Simulation summary

HSE06 hybrid DFT run on ilmenite-type ZnSiO3 [R-3], Fe substituting for Si, 1 in 8 (remark: doubtful: the run may have ended in a false, metastable or unconverged electronic or spin state) finished: calculated largest eigenvalue gap in the neighborhood of the Fermi level = 3.199 eV, calculated gap between the highest occupied and lowest unoccupied levels = 3.199 eV, total spin magnetic moment of the cell = 2 Bohr magnetons, maximum site-projected spin moment = 1.986 Bohr magnetons
HSE06 hybrid DFT run on Ru3Sn7 [Im-3m, cubic], point defect Os_Ru, 1 in 12 (remark: doubtful) finished: calculated largest eigenvalue gap in the neighborhood of the Fermi level = 0.212 eV [experiment: undoped Ru3Sn7 (Im-3m): band gap 0 eV (metallic, no gap)]
r2SCAN+rVV10 run on stannite Cu2CdSiTe4 [I-42m, tetragonal] finished: calculated largest eigenvalue gap in the neighborhood of the Fermi level = 0.744 eV, calculated gap between the highest occupied and lowest unoccupied levels = 0.744 eV
HSE06 hybrid DFT run on stannite Cu2ZnGeTe4, point defect Sc_Ge, 1 in 4 finished: calculated largest eigenvalue gap in the neighborhood of the Fermi level = 0.456 eV, calculated gap between the highest occupied and lowest unoccupied levels = 0.000 eV
DFT-LDA run on Cd5Zn3Se8 [P3m1], neutral Se vacancy (site 3 of 8), 48-atom cell finished: calculated largest eigenvalue gap in the neighborhood of the Fermi level = 0.517 eV, calculated gap between the highest occupied and lowest unoccupied levels = 0.517 eV
DSH run on Mg2C3 [Pnnm], Mo substituting for Mg, 1 in 16 finished: calculated largest eigenvalue gap in the neighborhood of the Fermi level = 1.908 eV, calculated gap between the highest occupied and lowest unoccupied levels = 1.908 eV
HSE06 hybrid DFT run on Al2SSe2 [Imm2, orthorhombic], neutral point defect S_i, 45-atom cell finished: calculated largest eigenvalue gap in the neighborhood of the Fermi level = 3.149 eV, calculated gap between the highest occupied and lowest unoccupied levels = 3.149 eV
r2SCAN+SOC run on Mg3Zn5O8 [R3m] finished: calculated largest eigenvalue gap in the neighborhood of the Fermi level = 1.593 eV, calculated gap between the highest occupied and lowest unoccupied levels = 1.593 eV
DD-r2SCANH run on MgZn5S5Te [P3m1, trigonal], neutral point defect Zn_Mg, 48-atom cell finished: calculated largest eigenvalue gap in the neighborhood of the Fermi level = 1.728 eV, calculated gap between the highest occupied and lowest unoccupied levels = 1.728 eV
HISS run on Mg3HgZn4Te8 [P3m1, trigonal], neutral point defect v_Zn (site 1 of 4), 48-atom cell (remark: doubtful: the moment doesn't fit the electron count, so bands are partly filled on this k-mesh) finished: calculated largest eigenvalue gap in the neighborhood of the Fermi level = 1.606 eV, calculated gap between the highest occupied and lowest unoccupied levels = 0.000 eV, total spin magnetic moment of the cell = 1 Bohr magnetons, maximum site-projected spin moment = 0.300 Bohr magnetons
AM05 run on Sr2SnO4 [P42/ncm] finished: calculated largest eigenvalue gap in the neighborhood of the Fermi level = 2.970 eV, calculated gap between the highest occupied and lowest unoccupied levels = 2.970 eV [experiment: Sr2SnO4 (Cmce): optical gap 4.6 eV (roughly, at an unstated temperature, by optical absorption)]
TM run on K7TaAs4 [Pmn2_1, orthorhombic], neutral point defect v_As (6-fold site), 24-atom cell finished: calculated largest eigenvalue gap in the neighborhood of the Fermi level = 0.445 eV, calculated gap between the highest occupied and lowest unoccupied levels = 0.114 eV [experiment: undoped K7TaAs4 (Pmn21): band gap 1.8 eV]
HSE06+D3(BJ) run on Bi4As2S3 [P-3m1, trigonal], point defect Se_As, 1 in 8 finished: calculated largest eigenvalue gap in the neighborhood of the Fermi level = 0.748 eV, calculated gap between the highest occupied and lowest unoccupied levels = 0.000 eV
EV93 run on VIn2AlO6 [R3, rhombohedral] finished: calculated largest eigenvalue gap in the neighborhood of the Fermi level = 2.168 eV, calculated gap between the highest occupied and lowest unoccupied levels = 0.270 eV
HSE06 hybrid DFT run on Nb3Ni5Sb5 [C2], neutral Nb interstitial, 26-atom cell finished: calculated largest eigenvalue gap in the neighborhood of the Fermi level = 0.416 eV, calculated gap between the highest occupied and lowest unoccupied levels = 0.000 eV
HSE06 hybrid DFT run on InAl4N2P3 [R3m, rhombohedral], point defect As_P (site 2 of 3), 8.33% As finished: calculated largest eigenvalue gap in the neighborhood of the Fermi level = 0.393 eV, calculated gap between the highest occupied and lowest unoccupied levels = 0.393 eV
TASK run on NaHF2 [Pnnm, orthorhombic], neutral point defect v_H, 32-atom cell finished: calculated largest eigenvalue gap in the neighborhood of the Fermi level = 8.562 eV, calculated gap between the highest occupied and lowest unoccupied levels = 2.412 eV
DFT (PBEsol) run on Ba2CdS3 [Pnma, orthorhombic], point defect Ca_Ba (10-fold site), 1 in 16 finished: calculated largest eigenvalue gap in the neighborhood of the Fermi level = 2.115 eV, calculated gap between the highest occupied and lowest unoccupied levels = 2.115 eV
HSE06 hybrid DFT run on SrBeAsH [P3m1, trigonal] finished: calculated largest eigenvalue gap in the neighborhood of the Fermi level = 2.172 eV, calculated gap between the highest occupied and lowest unoccupied levels = 2.172 eV
HLE16 run on HfPt3S8 [C2/m, monoclinic] finished: calculated largest eigenvalue gap in the neighborhood of the Fermi level = 0.894 eV, calculated gap between the highest occupied and lowest unoccupied levels = 0.894 eV
B3LYP run on RbKSb2S4 [C2, monoclinic] finished: calculated largest eigenvalue gap in the neighborhood of the Fermi level = 2.775 eV, calculated gap between the highest occupied and lowest unoccupied levels = 2.775 eV
DFT (PBEsol) run on HfZrSn2S8 [C2/m, monoclinic] finished: calculated largest eigenvalue gap in the neighborhood of the Fermi level = 0.327 eV, calculated gap between the highest occupied and lowest unoccupied levels = 0.327 eV
DFT-LDA run on Ca2PbBr6, neutral point defect Pb_Ca in a sheet, 27-atom cell finished: calculated largest eigenvalue gap in the neighborhood of the Fermi level = 3.370 eV, calculated gap between the highest occupied and lowest unoccupied levels = 3.370 eV
r2SCAN0 run on KBiSe2 [R3m, rhombohedral] finished: calculated largest eigenvalue gap in the neighborhood of the Fermi level = 2.545 eV, calculated gap between the highest occupied and lowest unoccupied levels = 2.545 eV [experiment: KBiSe2 (R-3m): band gap 1.09 eV (powder, diffuse reflectance)]